Simulation summary

When tetragonal HfMnO₆Sr₂ [P4/mmm, #123] (+2.4% biaxial strain in (001), no Poisson relaxation) is calculated with RPBE (remark: not the ground state), the highest spin moment of any atom is 2.845 μ_B. We ran PBE on orthorhombic NbNiV [Amm2, #38] and found that its highest spin moment of any atom is 0.000 μ_B. We ran revPBE on monoclinic Li₂O₃V [Cc, #9] (FM) and found that its highest spin moment of any atom is 1.000 μ_B. We ran PBE on CrCo4Si2 [Pnma] and found that its highest spin moment of any atom is 1.900 μ_B. We ran PBEsol on tetragonal BaEuHf₂O₆ [P4/mmm, #123] and found that its highest spin moment of any atom is 6.660 μ_B. We ran HSE06 on CoCu3 [Fm-3m] and found that its highest spin moment of any atom is 1.950 μ_B. We ran PBEsol on Cs4GaVAs4 [I222] (-3.6% biaxial strain in the (010) plane, other dimensions held) and found that its highest spin moment of any atom is 0.000 μ_B, its strain energy E_s is 16.47 meV per atom and its direction-averaged in-plane stress σ_ip (positive for tension) is -2.298 GPa. We ran HSE06 on LiMnPO4 [Pnma] and found that its highest spin moment of any atom is 4.611 μ_B. Measurements on it find an ordered moment of 4.29 μB (for Mn).